Compound; Space group; Case; Theory; Average volume per atom [Å^3/atom]; measured
delta′-NbN; P63/mmc; -; r2SCAN; 10.9; volume 10.55 Å³/atom (diffraction)
γ-Si3N4; -; +1.6% biaxial strain in the (001) plane; GFN1-xTB (tight binding); 9.2; unstrained Si3N4 (P63/m): volume 10.39 Å³/atom (200 K, diffraction)
tin germanide SnGe3; P3m1; -; r2SCAN; 25.8; -
Hg4ZnSeTe4; R3m; -; r2SCAN+D3(BJ); 32.3; -
zirconium titanium nitride ZrTi6N7; R-3m; at 10 GPa; GFN1-xTB (tight binding); 8.9; -
yttrium scandium nitride YScN2; C2/m; -; PET-OMAD-S (machine-learned potential); 12.8; -
Sn8S2Se3Te3; Pmm2; +1% biaxial strain in the (010) plane; PBE; 30.1; -
PbCdSeTe; R3m; -1% biaxial strain in the (0001) plane; RPBE; 30.1; -
niobium carbide Nb2C; P-3m1; at 3 GPa; LAK; 14.3; -
hafnium titanium silicide HfTi7Si8; Fmmm; +2% biaxial strain in the (100) plane; PBEsol; 14.8; -
RuBi2 intermetallic; Pnnm; -; PBEsol; 23.5; -
Cd4SSeTe2; C2/m; -; PBE; 25.2; -
Ga2AlB3N6; R3; at 6 GPa; rev-vdW-DF2; 9.9; -
Ac2ZnPb intermetallic; Fm-3m; -; PBEsol; 31.7; -
C15 ZrIr2; -; -; r2SCAN; 16.8; volume 16.61 Å³/atom (diffraction)
In2AlSb3; Imm2; -; PBE; 34.5; -
kesterite Cu2ZnSnSe4; I-4; +1% uniaxial strain along [110]; PBEsol; 22.8; unstrained Cu2ZnSnSe4 (I-42m): volume 22.93 Å³/atom (diffraction)
potassium bismuth hafnium oxide KBiHf2O6; Pmm2; -3% uniaxial strain along [010]; PBE; 14.2; -
purple plague (AuAl2); Fm-3m; +1.6% uniaxial strain along [001]; PBEsol; 18.4; unstrained AuAl2 (Fm-3m): volume 18.00 Å³/atom (diffraction)
Ir; -; -; r2SCAN+rVV10; 14.2; volume 14.15 Å³/atom (diffraction)
In2Al3N2As3; R3m; -; r2SCAN; 19.5; -
cobalt nickel antimonide CoNiSb6; C2/m; +2% biaxial strain in the (001) plane; PET-OMat-S (machine-learned potential); 24.8; -
Cs2SnGeI6; P4/m; -3% uniaxial strain along [001]; PBE; 45.5; -
tantalum niobium antimonide TaNbSb2; Imm2; +0.8% biaxial strain in the (100) plane; PBEsol; 20.7; -
L12 MgAg3; Pm-3m; +1% biaxial strain in the (001) plane; TPSS; 17.6; unstrained MgAg3 (Pm-3m): volume 17.34 Å³/atom (diffraction)
fluorite-type SiO2; -; -; r2SCAN; 7.8; SiO2 (P3221): volume 12.58 Å³/atom (298 K, diffraction)
Ge3Si; P-4m2; -; GFN1-xTB (tight binding); 23.7; -
B2 TiRu; Pm-3m; -0.8% biaxial strain in the (110) plane; PBEsol; 14.0; unstrained TiRu (Pm-3m): volume 14.47 Å³/atom (diffraction)
CdSnSeTe; R3m; -; PBE; 28.2; -
hafnium zirconium oxide HfZrO4; P21/c; -; PBEsol; 12.6; -
cubic perovskite PbSnO3; Pm-3m; at 6 GPa; SevenNet-l3i5 (machine-learned potential); 13.5; PbSnO3 (Fd-3m) at ambient pressure: volume 15.39 Å³/atom (diffraction)
TiWAl2 intermetallic; P4/mmm; -; BLYP; 16.3; -